Calculated properties

wurtzite AlSb (P63mc) was studied in PET-OMAD-S+D3(BJ) (machine-learned potential), where its Hill shear modulus equals 27.51 GPa, its VRH Young's modulus equals 70.65 GPa, its single-crystal elastic constant C11 equals 94.76 GPa, its single-crystal elastic constant C12 equals 39.68 GPa, its single-crystal elastic constant C13 equals 29.59 GPa and its single-crystal elastic constant C33 equals 103.9 GPa. As measured, AlSb (F-43m) has a shear modulus of 31.9 GPa and a Young's modulus of 83 GPa (polycrystal, 298 K).
bcc gold was studied in PBE, where its lattice constant a equals 3.320 Å and its mean distance between the gold site and the 8 closest atoms equals 2.875 Å.
trigonal indium aluminum nitride InAlN$_2$ (P3m1) (uniaxially strained by +3% along [0001], zero transverse strain) was studied in r2SCAN, where its electron effective mass m* equals 0.15 m0.
Within PBE+D3(BJ), trigonal MoSTe (P3m1) is found to have a lattice constant a of 3.315 Å, a unit cell dimension c of 25.74 Å, a calculated density of 6.932 g/cc and an average distance from each atom to its closest neighbor of 2.540 Å.
monoclinic barium lanthanum niobium oxide Ba$_2$LaNbO$_6$ (C2/m) (-1.5% isotropic strain within the (010) plane) was studied in r2SCAN (remark: doubtful), where its directionally averaged hole effective mass (harmonic mean) equals 1.492 m0.
Within WC, a sheet of ZnAl2Se4 (on the lattice of ZnAl2S4) is found to have a N(E) within ~0.2 eV of E$_F$ of 0.187 states/eV per atom.
Within r2SCAN, rhombohedral barium manganese vanadium oxide BaMn$_2$V$_2$O$_8$ (R$\bar{3}$) is found to have a net magnetization of 0.00 μB/atom.
Within r2SCAN+rVV10, monoclinic W$_2$Se$_3$S (Cm) (+1.5% isotropic strain within the (100) plane) is found to have an electron effective mass m* of 0.48 m0.